RhRuHf2 (space group P4/mmm, tetragonal) was studied in GGA-PBEsol, where its electronic density of states near the Fermi level (within about 0.2 eV) equals 0.695 states/eV per atom, its mean magnitude of the group velocity on the Fermi surface equals 4.161 10⁵ m/s, its G_VRH equals 63.22 GPa, its Young's modulus (Voigt–Reuss–Hill average) equals 171.9 GPa, its C11 equals 282.9 GPa and its C12 equals 157.1 GPa. FeCo5Ni6 (space group Immm) was studied in PET-OMat-S (machine-learned potential), where its volume per atom equals 11 Å^3/atom. Within r²SCAN, Ga3RhSr (space group I4mm, tetragonal) is found to have a unit cell dimension a of 4.366 Å, a unit-cell parameter c of 10.59 Å, a mass per unit volume of 6.575 g/cm3, a mean nearest-neighbour (NN) spacing of 2.635 Å and a shortest interatomic distance of 2.463 Å. Within HSE, the (010) surface plane of fergusonite terbium tantalate (thickness t = 5.5 Å) is found to have a CBM depth below vacuum of 2.5 eV. ScAsS4 (space group P-1, triclinic) was studied in PET-OMAD-S+D3(BJ) (machine-learned potential), where its bulk modulus K equals 31 GPa. Within SevenNet-l3i5 (machine-learned potential), IrRu2O6 (space group P-3m1, trigonal) is found to have an E_f of -0.7 eV atom⁻¹. Within GGA-PBEsol, neutral carbon in an interstitial position in Pd2Ca6Ge (space group P31m, trigonal) (simulation box of 27 atoms) is found to have an electronic density of states near the Fermi level (within about 0.4 eV) of 0.539 states/eV per atom. Within GGA-PBEsol, Al2CuSc3 (space group P4/mmm, tetragonal) is found to have an E_f of -0.4 eV atom⁻¹. Within r2SCAN+rVV10, the neutral iron vacancy (next to 6 Co and 6 Ni) in Ni3PtCo2Fe2 (space group Pmm2, orthorhombic) (32-atom supercell, elemental reference states) (remark: doubtful: it includes the strain energy of another functional's geometry) is found to have an E_f of 2.5 eV. Calcium incorporated on the strontium sublattice in double perovskite strontium aluminum tantalate (1 of 8 replaced) was studied in r²SCAN, where its substitutional energy equals 0.3 eV. Within rev-vdW-DF2, the (11-20) surface plane of IrCuS2 (space group R-3m, rhombohedral) (thickness t = 10.7 Å) is found to have an ionization potential of 5.3 eV. Aluminum incorporated on the germanium sublattice in cubic lutetium pyrogermanate (1 of 8 replaced) was studied in r²SCAN, where its substitutional energy equals -1.4 eV. Within r2SCAN+rVV10, VHfTaC3 (space group I4mm) is found to have a volume per atom of 11 Å^3/atom. The neutral oxygen vacancy (next to 1 Mg and 5 Zn) in ordered Mg0.25Zn0.75O (space group Cmmm, orthorhombic) (simulation box of 32 atoms) was studied in DD-RSH-CAM, where its calculated widest gap in the density of states around E_F equals 2.964 eV and its calculated HOMO-LUMO gap equals 2.964 eV. As measured, Mg0.25Zn0.75O (alloy, P63mc) has a band gap of 3.83 eV (film, optical absorption). Within r²SCAN, Al4GaP4As (space group Imm2, orthorhombic) is found to have a calculated minimum direct energy gap of 1.663 eV. The (100) surface of BaPd2Sn2 (space group P4/nmm) (7.1 Å film) was studied in r²SCAN, where its calculated band gap equals 0.0 eV. Within r²SCAN, Ca3SeTe2 (space group P-3m1, trigonal) is found to have an electron effective mass m* of 0.38 m₀. SnHgPb2Te2Se2 (space group P2/m, monoclinic) was studied in GGA-PBEsol, where its E_f equals -0.3 eV atom⁻¹. Within r²SCAN, the (10-10) surface of HfMn2 (space group P63/mmc) (8.4 Å film) (remark: doubtful) is found to have a surface energy σ of 2.0 J/m^2. Within MACE-MPA-0 (machine-learned potential), Ba2CuGe2O7 (space group P-421m) is found to have a volume per atom of 17 Å^3/atom. Gallium incorporated on the aluminum sublattice (next to 9 Al and 3 Mo) in Al5Mo (space group R-3c, rhombohedral) (1 of 40 replaced) was studied in r²SCAN, where its electronic density of states near the Fermi level (within about 0.4 eV) equals 0.243 states/eV per atom. Pd3Cu3Ag4 (space group Cmmm, orthorhombic) was studied in EAM (force field), where its G_VRH equals 38.31 GPa, its Young's modulus (Voigt–Reuss–Hill average) equals 105.1 GPa, its highest Γ-point phonon frequency of the simulation cell equals 206.9 1/cm, its polycrystalline Poisson's ratio ν (Hill average) equals 0.372, its longitudinal sound speed in the polycrystalline material equals 4.234 km s⁻¹ and its v_t (polycrystal) equals 1.913 km s⁻¹. A free-standing 2D crystal of ZrTeS4 (space group C2/m, monoclinic) (5-layer-thick film) was studied in HSE06+D3, where its calculated minimum direct energy gap equals 1.559 eV. Phosphorus incorporated on the nitrogen sublattice in zinc titanium nitride (space group I-42d, tetragonal) (1 of 16 replaced) was studied in HSE, where its unit cell dimension a equals 4.651 Å, its unit-cell parameter c equals 9.188 Å, its mean dopant-site bond length (CN = 4) equals 2.287 Å and its volume change per atom equals 3.666 %. FeHgO (space group C2/m) was studied in LDA+U, where its magnetic moment per atom equals 1.2 μB per atom. Nickel incorporated on the silver sublattice in ZnAgYLa (space group F-43m, cubic) (1 of 8 replaced) was studied in HISS, where its electronic density of states near the Fermi level (within about 0.4 eV) equals 0.649 states/eV per atom. Within GGA-PBEsol, the neutral bismuth vacancy in Bi2CdK4 (space group R-3m, rhombohedral) (simulation box of 28 atoms) (remark: doubtful) is found to have a net spin magnetisation per cell of 0.215 μB and a maximum local spin moment of 0.005 μB. Ta2CaSrN2O4 (space group Pm, monoclinic) was studied in GGA-PBEsol, where its electron effective mass m* equals 0.67 m₀. Niobium incorporated on the indium sublattice (site 1 of 2) in indium(III) antimonide-IV (space group Cmcm, orthorhombic) (1 of 12 replaced) was studied in GGA-PBEsol (remark: doubtful: a missing or small moment may come from starting with too little spin, or none), where its substitutional energy equals 1.2 eV. PdCsF6 (space group R-3m, rhombohedral) was studied in r²SCAN, where its electronic density of states near the Fermi level (within about 0.4 eV) equals 0.972 states/eV per atom. Within SCAN+rVV10, a neutral aluminum-on-rhodium antisite defect in Al6RhBa (space group P4/mmm, tetragonal) (simulation box of 32 atoms) is found to have an electronic density of states near the Fermi level (within about 0.4 eV) of 0.307 states/eV per atom. Cobalt incorporated on the copper sublattice in Cu2Pd3W (space group P4/mmm, tetragonal) (1 of 8 replaced) was studied in HISS, where its electronic density of states near the Fermi level (within about 0.4 eV) equals 0.350 states/eV per atom, its spin polarisation near the Fermi level equals -0.41 %, its net spin magnetisation per cell equals 3.039 μB and its maximum local spin moment equals 2.705 μB.